Calculations on As substituting for Cu in CuBS2 in I-42d (25% As) with DSH yield a computed widest band gap in the vicinity of the Fermi level of 1.129 eV and a computed energy of the lowest unoccupied state relative to the highest occupied state of 1.129 eV. In experiments on CuBS2 (I-42d), the optical gap is 3.61 eV (at an unstated temperature, by diffuse reflectance, on a powder).